DFT results

r²SCAN+D4 run on BPH3F5 [R3] finished: formation energy per atom = -1.9 eV/atom
r²SCAN run on Cs2FeCrS4 [C2] finished: formation energy per atom = -1.2 eV/atom
r²SCAN run on rhombohedral IrNaF₆ [R3̄] finished: formation energy per atom = -2.1 eV/atom
HSE run on tetragonal Zn₃As₂ (zinc arsenide) [P4₂/nmc] finished: formation energy per atom = -0.2 eV/atom [experiment: Zn3As2 (I41/acd): formation enthalpy = -136.4 kJ/mol (emf of a molten-salt cell)]
r²SCAN run on TaMoBe4 [P-3m1] finished: formation energy per atom = -0.3 eV/atom
GGA-PBE run on tetragonal MnBaCs₄Te₄ [I4̄] finished: formation energy per atom = -1.0 eV/atom
r²SCAN run on monoclinic Sr₂SiS₄ [P2₁] finished: formation energy per atom = -1.8 eV/atom
r²SCAN run on trigonal RhCo₂O₆ [P3̄1m] finished: formation energy per atom = -0.9 eV/atom